Computed values

As measured, BiTeCl (P63mc) has a band gap of 0.77 eV (an absorption edge that doping may raise slightly, at 5 K, by infrared transmission, on thin flakes).
Q: What does r2SCAN+rVV10 give for bismuth tellurochloride (space group P6_3mc)?
A: The calculated least direct gap is 1.54 eV.

Q: What does DFT-HSE06 give for Sr2Mn2SbAsF2 (space group P4mm)?
A: The calculated least direct gap is 1.39 eV.